Task: estimate the r2SCAN result for tetragonal BaAu2P4 (space group I4/mmm).
Answer: volumetric mass density 7.152 g/cm³, mean distance to the closest neighbouring atom 2.501 Å, unit-cell edge length a 6.487 Å, unit-cell parameter c 7.229 Å and mean bond length between the Au site and its 4 nearest neighbours 2.455 Å

Q: What does r2SCAN give for hexagonal YbHgSn (space group P6_3mc) ((0001) biaxial strain, ε = +1%)?
A: The unit-cell edge length a is 4.872 Å, the unit-cell parameter c is 7.602 Å, the volumetric mass density is 10.46 g/cm³, the mean distance to the closest neighbouring atom is 2.986 Å, the minimum first-shell coordination distance d_min of Sn is 2.910 Å and the maximum first-shell bond length around tin is 3.532 Å.

Task: estimate the PBEsol result for monoclinic CaNi4S4O4 (space group C2/m).
Answer: DOS near EF (about ±0.4 eV) 0.483 states/eV per atom, G_Hill 34.22 GPa, Hill-averaged Young's modulus 91.99 GPa, ω_max(Γ) of the simulation cell 668.8 cm^-1, Poisson's ratio νH in the Hill approximation 0.344 and polycrystalline longitudinal elastic wave velocity vl 5.638 km s⁻¹

Task: estimate the HSE06 result for rhombohedral ordered Mg0.4Hg0.6Se0.6Te0.4 (space group R3m) ((0001) biaxial strain, ε = -1.5%).
Answer: E(ε) − E(0) 3.541 meV atom⁻¹ and avg. in-plane stress (+ = tension) -1.248 GPa

Q: What does LDA give for tetragonal Zr2AgAl (space group P4/mmm) (uniaxial [110] strain of +1.5%, laterally clamped) (remark: doubtful: the average over energy may be far from the value at the Fermi level itself, and can even change the other way)?
A: The DOS near EF (about ±0.2 eV) is 0.849 states/eV per atom.

In experiments on NbN (Fm-3m), the plasma energy is 8.89 eV (film, Drude-Lorentz fit to a published dielectric function), the plasma energy is 7.17 eV (film, 295 K, Drude-Lorentz fit to published optical spectra) and the plasma energy is 9.15 eV (film, Drude-Lorentz fit to a published dielectric function).
Task: estimate the r2SCAN result for anti-NiAs-type NbN (uniaxial [0001] strain of +1.6%, laterally clamped).
Answer: DOS near EF (about ±0.2 eV) 0.183 states/eV per atom, average electron speed at the Fermi level 4.148 10⁵ m/s, orientationally averaged unscreened plasma frequency 2.829 eV, Drude ħω_p (ab-plane component) 2.659 eV, intraband plasma energy for polarisation parallel to the c axis 3.140 eV and direction-averaged ρλ 28.15 10⁻¹⁶ Ω m²

Task: estimate the PBEsol result for orthorhombic ordered WSi0.75Ge1.25 (space group Imm2).
Answer: DOS near EF (about ±0.4 eV) 0.217 states/eV per atom, G_Hill 167.1 GPa, Hill-averaged Young's modulus 394.4 GPa, ω_max(Γ) of the simulation cell 363.4 cm^-1, energy of mixing ΔE_mix (reference states: WSi2 and WGe2, both in space group I4/mmm) 22.58 meV atom⁻¹ and Poisson's ratio νH in the Hill approximation 0.180

Q: What does OFR2 give for tetragonal Li2TlAsS4 (space group I-42m)?
A: The volume per atom is 21.8 Å^3/atom.

Task: estimate the RPA@r2SCAN result for trigonal ZrNi2P2 (space group P-3m1).
Answer: formation energy per atom -0.89 eV/atom

Q: What does AM05 give for tetragonal HfNbCu (space group P4/nmm)?
A: The formation energy per atom is -0.10 eV/atom.

Q: What does PBEsol give for ScAlN2 (space group I41/amd) (at 12 GPa)?
A: The softest optical mode frequency at q = 0 (negative if unstable) is 233.0 cm^-1, the lattice thermal conductivity at room temperature, averaged over x, y and z is 17.74 W/m-K, the lattice contribution to the thermal conductivity normal to the c axis at room temperature is 16.65 W/m-K and the κl,avg (300 K, no isotope scattering) is 17.75 W/m-K.

Task: estimate the PET-OMat-S (machine-learned potential) result for AuGaSe2 (space group R-3m).
Answer: elastic constant C11 59.59 GPa, elastic constant C12 28.28 GPa, elastic constant C13 35.70 GPa, elastic constant C33 215.8 GPa and elastic constant C44 -0.04 GPa